Simulation summary

1. rhombohedral GeTe: vdW-DF-cx bulk modulus K 42 GPa [measured: bulk modulus = 36.7 GPa (resonant ultrasound spectroscopy at room temperature)]